According to HSE06@PBE, a two-dimensional crystal of CdCl2-type magnesium dichloride (2-layer) has a theoretical E_gap of 7.31 eV. When bulk MgCl2 (R-3m) is measured, the band gap is 9.2 eV.

According to r2SCAN+SOC, the (110) surface of WCuAl4 (space group Cmme) (9.0 Å film) has a theoretical E_gap of 0.00 eV.

At the HSE level, a (100)-oriented slab of O4RuW (~10 Å slab cut parallel to {110} of the tetragonal parent structure, with Se occupying the outermost O sites) shows a theoretical E_gap of 0.00 eV.

At the PBE0@PBE level, the Cd2S2SeZn (100) surface (space group I-4m2) (6.1 Å thick) shows a theoretical E_gap of 3.23 eV.

At the optB88-vdW level, ordered Ge0.75Si0.25O2 (space group P2/m) shows a theoretical E_gap of 1.60 eV.

According to GLLB-SC, the 4H-carborundum (10-10) surface (slab thickness 10.7 Å, H-passivated) has a theoretical E_gap of 4.14 eV. In experiments on bulk SiC (4H, P63mc), the band gap is 3.26 eV (300 K).

According to optB88-vdW, a sheet of WMoSe4 (space group C2/m) (1 layer) has a theoretical E_gap of 1.52 eV. In the lab, Mo0.5W0.5Se2 (monolayer, P63/mmc) shows an optical gap of 1.65 eV (monolayer, 12 K, photoluminescence).

At the optB88-vdW level, the MoN2Ru (11-20) surface (space group P6_3/mmc) (7.1 Å thick) shows a theoretical E_gap of 0.00 eV.

According to HSE, the carbon (111) surface (space group Fd-3m) (slab thickness 4.1 Å, H-passivated) has a theoretical E_gap of 3.85 eV. Experiment gives bulk C (diamond, Fd-3m) a band gap of 5.5 eV (300 K).

According to PBE+D3(BJ), a two-dimensional crystal of hafnium nitride bromide (space group Pmmn) (3-layer) has a theoretical E_gap of 2.11 eV.

At the r²SCAN level, the Al3Lu (0001) surface (space group P6_3/mmc) (9.2 Å thick) shows a theoretical E_gap of 0.00 eV. Experimentally, bulk Al3Lu (Pm-3m) has a band gap of 0 eV (a metal, no gap).

At the HSE06@PBE level, ordered Hf0.5Zr0.5O2 (space group P2_1/m) shows a theoretical E_gap of 6.24 eV.

According to vdW-DF-cx, bismuth(III) telluride (space group R-3m) has a theoretical E_gap of 0.23 eV. When Bi2Te3 (R-3m) is measured, the band gap is 0.15 eV (rhombohedral tetradymite, spectroscopy).

At the GGA-PBE level, the AuCu (11-20) surface (space group P-6m2) (8.6 Å thick) shows a theoretical E_gap of 0.00 eV.

At the GGA-PBEsol level, MgO4Sn3 (space group P-1) shows a theoretical E_gap of 0.97 eV.

At the GGA-PBEsol level, the (010) surface of ScCu3In2O6 (space group C2/m) (4.9 Å film) shows a theoretical E_gap of 0.77 eV.

According to r²SCAN, a two-dimensional crystal of paraguanajuatite (bismuth triselenide) (1 layer thick) has a theoretical E_gap of 1.26 eV. When Bi2Se3 (tetradymite-type, 2 quintuple layers, R-3m) is measured, the optical gap is 0.8 eV (few layers, film, 2 layers, optical absorption).

At the PBEsol+SOC level, a (111)-oriented slab of aluminium (approximately 9 Å thick, with In on the outermost Al sites) shows a theoretical E_gap of 0.00 eV.

At the HSE level, the AgCl6Cs2Ga (11-20) surface (space group P-3m1) (14.8 Å thick) shows a theoretical E_gap of 3.68 eV.

According to r2SCAN+rVV10, ordered WS1.5Se0.5 (space group Cm) has a theoretical E_gap of 0.95 eV.

According to HSE06+D3(BJ), the zinc-blende tin monocarbide (110) surface (slab thickness 3.6 Å, H-passivated) has a theoretical E_gap of 3.96 eV.

According to LDA, TiVS2 (space group Pmc21) has a theoretical E_gap of 0.00 eV.

According to GGA-PBE, the C3Nb2Ta (001) surface (space group I4/mmm) (20.0 Å thick) has a theoretical E_gap of 0.00 eV.

At the HSE06@PBE level, t-zirconium oxide shows a theoretical E_gap of 6.11 eV. As measured, it has a band gap of 5.8 eV (tetragonal).

At the HSE06@PBE level, α-quartz germanium oxide (space group P3_221) shows a theoretical E_gap of 5.29 eV. Experimentally, it has a band gap of 6.6 eV (hexagonal, quartz type).

At the GGA-PBE level, ReSTe (space group F-43m) (remark: doubtful: the gap is so narrow that the bands may be crossed or inverted) shows a theoretical E_gap of 0.08 eV.

At the HSE06@PBE level, a two-dimensional crystal of O4Sn3Zn (space group Pmm2) (2-layer) shows a theoretical E_gap of 1.81 eV.

At the HSE06@PBE level, AsBi2I4S4Sb (space group Pm) shows a theoretical E_gap of 1.95 eV.

At the PBE0+D3(BJ)-ATM level, zinc zirconate (space group C2/m) shows a theoretical E_gap of 5.73 eV.

At the LDA level, a two-dimensional crystal of AsFPt (space group P3m1) (1 layer thick) shows a theoretical E_gap of 1.85 eV.

According to GGA-PBEsol, a two-dimensional crystal of Al3InS3Sc2Te6 has a theoretical E_gap of 0.00 eV.

At the HSE06@PBE level, the rutile hafnium dioxide (001) surface (6.4 Å thick) shows a theoretical E_gap of 5.73 eV. As measured, bulk HfO2 (phase not stated) has a band gap of 5.8 eV (approximate).